First-principles data

Calculations on PtCu2Al6 in P-3m1 with DFT (r2SCAN) yield a DOS near EF (about ±0.2 eV) of 0.290 states/eV per atom. Calculations on L12 Fe3Pt in Pm-3m with MS2 yield a DOS near EF (about ±0.2 eV) of 1.008 states/eV per atom, a ⟨vF⟩ of 3.275 10⁵ m/s, a spin polarization near the Fermi level of -64.06 % and a maximum atom-resolved spin moment of 2.801 μ_B. Experiment gives it an ordered moment of 2.7 μB (ordered fcc, for Fe). Calculations on Ti4CN3 in Cmmm with DFT (PBE) yield a DOS near EF (about ±0.2 eV) of 0.372 states/eV per atom. Calculations on MoSn2S2Se4 in P-3m1, no. 164 with DFT (PBE) yield a DOS near EF (about ±0.2 eV) of 0.216 states/eV per atom. With DFT (r2SCAN), we obtain for a sheet of Ta2PdS6 (+1.6% biaxial strain in its plane) a DOS near EF (about ±0.2 eV) of 0.097 states/eV per atom. Calculations on Cu2Al3 in Immm, no. 71 (-0.8% [100] uniaxial strain) with PBE+D3(BJ) yield a DOS near EF (about ±0.2 eV) of 0.348 states/eV per atom. With DFT (PBE), we obtain for Ni2Pt2GeSi3 in Pm, no. 6 (+1.6% [010] uniaxial strain) (remark: doubtful: the k-mesh, or the interpolation on it, may be too coarse) a DOS near EF (about ±0.2 eV) of 0.297 states/eV per atom. With DFT (LDA), we obtain for TlScTe2 in P4/mmm, no. 123 (lattice fixed to that of TlGaTe2) (remark: doubtful) a DOS near EF (about ±0.2 eV) of 0.798 states/eV per atom and a ⟨vF⟩ of 3.931 10⁵ m/s. With AM05, we obtain for ZrCuSi2 in P4/nmm, no. 129 (biaxial ε∥ = -2%, (001) plane) a DOS near EF (about ±0.2 eV) of 0.386 states/eV per atom, an energy relative to the unstrained structure of 9.991 meV per atom and a ⟨σ∥⟩ (tension positive) of -5.541 GPa. Calculations on Sc2RuBiO6 in R3, no. 146 (biaxial ε∥ = +0.75%, (0001) plane) with DFT (PBE) yield a DOS near EF (about ±0.2 eV) of 0.495 states/eV per atom, a spin polarization near the Fermi level of -98.88 %, a maximum atom-resolved spin moment of 0.602 μ_B, an energy relative to the unstrained structure of 0.947 meV per atom and a ⟨σ∥⟩ (tension positive) of 1.644 GPa. Calculations on FePt2Ni3 in P4/mmm (+2% biaxial strain in the (001) plane) with DFT (PBEsol) yield a DOS near EF (about ±0.2 eV) of 1.362 states/eV per atom, a spin polarization near the Fermi level of -56.76 %, a maximum atom-resolved spin moment of 2.780 μ_B, an energy relative to the unstrained structure of 6.869 meV per atom and a ⟨σ∥⟩ (tension positive) of 3.803 GPa. Calculations on TiMnGa2 in Cmmm (+1.5% biaxial strain in the (001) plane) with DFT (PBEsol) yield a DOS near EF (about ±0.2 eV) of 0.685 states/eV per atom, a spin polarization near the Fermi level of 7.82 %, a maximum atom-resolved spin moment of 2.593 μ_B, an energy relative to the unstrained structure of 3.577 meV per atom and a ⟨σ∥⟩ (tension positive) of 2.551 GPa. With DFT (LDA), we obtain for Re2SSe3 in P3m1, no. 156 (lattice fixed to that of W2SSe3) a DOS near EF (about ±0.2 eV) of 0.850 states/eV per atom. With DFT (PBE), we obtain for AuPdSn2 in P-3m1, no. 164 a DOS near EF (about ±0.2 eV) of 0.387 states/eV per atom and a ⟨vF⟩ of 8.966 10⁵ m/s. Calculations on RuCuZn4 in P6/mmm, no. 191 (lattice fixed to that of NiCuZn4) with DFT (PBE) yield a DOS near EF (about ±0.2 eV) of 0.422 states/eV per atom. With DFT (r2SCAN), we obtain for L10 FePd in P4/mmm a DOS near EF (about ±0.2 eV) of 0.617 states/eV per atom, a ⟨vF⟩ of 5.030 10⁵ m/s, a spin polarization near the Fermi level of -59.79 % and a maximum atom-resolved spin moment of 3.226 μ_B. As measured, it has an ordered moment of 3.01 μB (for Fe, extrapolated from room temperature to 0 K, by neutron diffraction). With WC, we obtain for GeSiP2 in Cm, no. 8 ((010)-plane biaxial strain: +4.5%, cell clamped out of plane) a DOS near EF (about ±0.2 eV) of 0.212 states/eV per atom and a ⟨vF⟩ of 11.89 10⁵ m/s. With r2SCAN+rVV10, we obtain for Ta2Nb2VC5 in Imm2 a DOS near EF (about ±0.2 eV) of 0.397 states/eV per atom. Calculations on HfZrTiN3 in P3m1, no. 156 (-2% [0001] uniaxial strain) with DFT (LDA) yield a DOS near EF (about ±0.2 eV) of 0.332 states/eV per atom. Calculations on Cd4SSe3 in P4/mmm, no. 123 with DFT (PBEsol) yield a DOS near EF (about ±0.2 eV) of 0.238 states/eV per atom. With DFT (PBE), we obtain for Al3PNSb in P3m1, no. 156 a DOS near EF (about ±0.2 eV) of 0.289 states/eV per atom, a modulus of rigidity (Hill average) of 23.58 GPa, a VRH-averaged elastic modulus E of 63.62 GPa, an elastic stiffness constant C11 of 88.18 GPa, an elastic stiffness constant C12 of 46.46 GPa and an elastic stiffness constant C13 of 57.67 GPa. Calculations on cubic elpasolite Rb2KVF6 with PBE+U yield a DOS near EF (about ±0.2 eV) of 0.753 states/eV per atom, a spin polarization near the Fermi level of 100 % and a maximum atom-resolved spin moment of 1.905 μ_B. With DFT (PBE), we obtain for η-AuSn4 in Ccce, no. 68 (biaxial ε∥ = -2.4%, (100) plane) a DOS near EF (about ±0.2 eV) of 0.430 states/eV per atom, an energy relative to the unstrained structure of 8.297 meV per atom and a ⟨σ∥⟩ (tension positive) of -2.333 GPa. Calculations on shandite Ni3Sn2S2 (P = 15 GPa) with rev-vdW-DF2 yield a DOS near EF (about ±0.2 eV) of 0.481 states/eV per atom.